DFT results

Compound, Space group, System, observed, Method, Remark, Result
NiTa7, P4/mmm, on the lattice of TiTa7, -, HSE06, -, "near-Fermi-level density of states (DOS, window half-width ≈ 0.2 eV) 0.657 states/eV per atom"
ordered Hf0.5Ti0.5Nb4, "Cmmm, orthorhombic", +4.5% biaxial strain in the (010) plane, -, HSE06, -, calculated band-gap energy 0.00 eV
In3AlSb4, R3m, -, -, MS-PBEl, -, average volume per atom 34.0 Å3/atom
KGeSb, "P3m1, trigonal", -, -, r2SCAN, -, electron effective mass 0.09 mₑ
RaGa2H6, "R3m, rhombohedral", -, -, r²SCAN+rVV10, -, average volume per atom 16.7 Å3/atom
PbSb2O6-type CaSb2O6, "P-31m, trigonal", -3% biaxial strain in the (0001) plane, "unstrained CaSb2O6 (P-31m): volume 13.27 Å³/atom (294 K, diffraction)", rev-vdW-DF2, -, average volume per atom 13.1 Å3/atom
RuNi4, R-3m, -, -, HSE06, doubtful: the cell isn't fully relaxed, calculated band-gap energy 0.00 eV
B5N2PAs2, "R3m, rhombohedral", -, -, r2SCAN, -, crystallographic density Dx 4.296 g/cm^3; ⟨dNN⟩ 1.763 Å; a-axis length 3.075 Å; c 37.23 Å; mean distance between the B site and its first-shell neighbors 1.855 Å